First-principles data

[PBE] CoPt in Pm-3m: volume per atom = 13.7 Å³/atom; vs lab value: CoPt (P4/mmm): volume = 13.34 Å³/atom (diffraction)
[LDA] Al5CoMoTi in #123, uniaxially strained by +0.5% along [100]: volume per atom = 14.0 Å³/atom
[LDA] Br3Cl3Cs2Ge2 in #8, under biaxial strain of +2.4% in the (001) plane: volume per atom = 30.8 Å³/atom
[PBE] GeO4Ti in #65, under biaxial strain of +0.8% in the (001) plane: volume per atom = 10.4 Å³/atom